{"formula": "marcasite-type RuAs2", "sg": "Pnnm", "experimental value": "a = 5.428, b = 6.183, c = 2.969 Å (diffraction, on the paper's own axes)", "xc": "SCAN", "a [Å]": 5.413, "lattice constant b [Å]": 6.177, "c lattice constant [Å]": 2.980}
{"formula": "PtSe2", "sg": "P-3m1", "xc": "DFT-PBEsol", "remark": "without LO-TO splitting", "ω_max(Γ) [1/cm]": 218}
{"formula": "D022 VPt3", "sg": "I4/mmm", "experimental value": "formation enthalpy -110 kJ/mol (direct synthesis calorimetry at 1473 K)", "xc": "DFT-PBEsol", "ΔH_f [eV atom⁻¹]": -0.47}
{"formula": "yellow-phase CsSnI3", "sg": "Pnma", "experimental value": "volume 43.59 Å³/atom (300 K, diffraction)", "xc": "PBE+D3", "average volume per atom [A^3/atom]": 43.5}
{"formula": "cubic InAs", "sg": "F-43m", "experimental value": "a = 6.058 Å (zincblende, 300 K)", "xc": "r2SCAN+rVV10", "a [Å]": 6.083}
{"formula": "CaI2", "sg": "P-3m1", "experimental value": "band gap 6.0 eV", "xc": "r2SCAN-L", "computed band-gap energy [eV]": 3.94}
{"formula": "FeNbSb half-Heusler", "experimental value": "Debye temperature 375 K (polycrystal, calorimetric, C/T vs T² fit below 11 K)", "xc": "vdW-DF3-opt2", "longitudinal sound speed c_l [km s⁻¹]": 5.73, "transverse acoustic velocity [km s⁻¹]": 3.08, "Debye temperature [K]": 394}
{"formula": "Co2SiO4", "sg": "Pnma", "experimental value": "a = 10.284 Å (powder XRD with Si standard, on the paper's own axes)", "xc": "DFT-HSE06", "a [Å]": 10.292, "lattice constant b [Å]": 6.012, "c lattice constant [Å]": 4.782}